Computed values

[PET-OMat-S (machine-learned potential)] Nb6MoCr (I4/mmm), Mn substituting for Cr, 1 in 4: substitution energy = -0.38 eV
[LDA] Ni8AgCu4Sn3 (Pmmm, no. 47), cadmium incorporated on the tin sublattice (Cd_Sn) (site 1 of 2), site fraction 1/6 (remark: doubtful: it includes the strain energy of another functional's geometry): substitution energy = 0.54 eV
[PBEsol] SrAl4O7 (C2/c), Na substituting for Sr, 1 in 4: calculated widest gap near the Fermi level = 3.983 eV, calculated gap between filled and empty levels = 0.101 eV [experimental value: SrAl4O7 (C2/c): optical gap = 5.11 eV (powder, doped with 15% Dy3+, combustion synthesis, UV absorption)]
[TASK] La2SnO5 (Pbam, no. 55): calculated smallest direct gap = 3.699 eV
[TM] Mg5Y (P4/mmm), (101) surface, 13.3 Å film (remark: doubtful: it includes the strain energy of another functional's geometry): surface energy = 1.06 J/m²
[r2SCAN] A15 Ta3Au, chromium incorporated on the gold sublattice (Cr_Au), site fraction 1/8: lattice constant a = 5.197 Å, mean distance from the doped site to its 12 nearest neighbours = 2.826 Å, change in volume per atom = -0.711 %
[r2SCAN] (100)-oriented AlB2P2As surface (I-4m2, no. 119), thickness t = 8.6 Å: mean distance to the nearest neighbour = 2.055 Å, distance between the film's outermost nuclei = 7.485 Å, shortest distance between two atoms = 1.903 Å
[MACE-MPA-0 (machine-learned potential)] Zr4O (Pm-3m, no. 221), neutral vacant oxygen site (Va_O), supercell of 40 atoms, under oxygen-rich conditions: defect formation energy = 6.21 eV
[HSE06] MgVO3 (Cmcm) (remark: doubtful): calculated widest gap near the Fermi level = 4.028 eV
[PBEsol] Na3LiH4Se4 (P2, no. 3): density = 2.434 g/cm³, mean distance to the nearest neighbour = 1.933 Å, lattice constant a = 6.163 Å, lattice constant b = 6.075 Å, lattice constant c = 7.266 Å, β of the conventional cell = 96.91 °
[PBEsol] CaF2 (Fm-3m, no. 225), hafnium incorporated on the calcium sublattice (Hf_Ca), site fraction 1/8 (remark: doubtful: two programs disagree under PBEsol): largest spin moment on one atom = 0.870 μB
[HSE06] KCuTe, (11-20) film, about 11 Å thick (on the ordered crystal's own axes): calculated smallest direct gap = 2.264 eV
[WC] (110)-oriented MnFeAl2 surface (Fm-3m, no. 225), thickness t = 8.2 Å: net moment = 0.92 μB per atom
[r2SCAN] (010)-oriented Sc2MnNiO6 surface (P2_1/c, no. 14), thickness t = 5.3 Å (remark: not the ground state): ionization potential = 5.80 eV
[r2SCAN] (010)-oriented GaAl4P4As surface (Cm, no. 8), thickness t = 7.8 Å: ionization potential = 5.86 eV
[r2SCAN] B2 CoGa (Pm-3m, no. 221): lattice constant a = 2.843 Å [experimental value: a = 2.883 Å (diffraction)]
[PBEsol] Mg2CuInS4 (I-42m, no. 121), bismuth incorporated on the sulfur sublattice (Bi_S), site fraction 1/16 (remark: doubtful): net spin moment of the cell = 0.333 μB, largest spin moment on one atom = 0.076 μB
[LDA] (110)-oriented RhPdZnAl surface (P4mm, no. 99), thickness t = 4.3 Å: work function = 4.98 eV
[PBEsol] (110)-oriented V4Mo5 surface (C2/m, no. 12), thickness t = 3.7 Å: density of states within about 0.2 eV of the Fermi level = 1.252 states/eV per atom
[LDA] Hg3Zn3Se2Te4 (Cm, no. 8), neutral selenium-on-tellurium antisite (Se_Te) (next to 3 Hg and 1 Zn), supercell size: 36 atoms, reference: pure elements (remark: doubtful: it includes the strain energy of another functional's geometry): defect formation energy = -0.11 eV
[PBEsol] α-UO3 (P-3m1, no. 164), neutral vacant uranium site (Va_U), supercell of 36 atoms, under oxygen-rich conditions: defect formation energy = 8.52 eV
[optB86b-vdW] LaAuGa2 (R-3m, no. 166), indium incorporated on the gallium sublattice (In_Ga), site fraction 1/16: density of states within about 0.4 eV of the Fermi level = 0.483 states/eV per atom
[optB88-vdW] MoSi2-type Ti2Pd (I4/mmm), La substituting for Ti, 25% La: density of states within about 0.4 eV of the Fermi level = 1.224 states/eV per atom
[LDA] GeC3 (P-4m2, no. 115): bulk modulus = 282 GPa
[TPSS] HfZrTi2S4Se4 (C2/m, no. 12) (remark: doubtful: it includes the strain energy of another functional's geometry): energy of formation = -1.34 eV per atom
[r²SCAN+rVV10] rhombohedral perovskite LaAlO3, boron incorporated on the aluminum sublattice (B_Al), site fraction 1/8: substitution energy = 4.30 eV
[PET-MAD-S 1.6 (machine-learned potential)] TaMo2Si6 (C222, no. 21), neutral vacant tantalum site (Va_Ta), supercell size: 36 atoms, reference: pure elements: defect formation energy = 2.96 eV
[HISS] SrAu2Ag2 (I4/mmm), Pb substituting for Ag, 1 in 10: density of states within about 0.4 eV of the Fermi level = 0.311 states/eV per atom
[SOGGA] TaW4N5 (Cm, no. 8): density of states within about 0.4 eV of the Fermi level = 0.441 states/eV per atom
[HISS] (100)-oriented Sr2OPo surface (P4/nmm, no. 129), thickness t = 9.6 Å (remark: doubtful: it includes the strain energy of another functional's geometry): surface energy = 0.63 J/m²
[SevenNet-l3i5 (machine-learned potential)] Sr2PbSnO (P4/mmm): energy of formation = -1.19 eV per atom
[PBEsol+D3(BJ)] (110)-oriented MgSiO3 post-perovskite surface, thickness t = 7.7 Å: ionization potential = 5.80 eV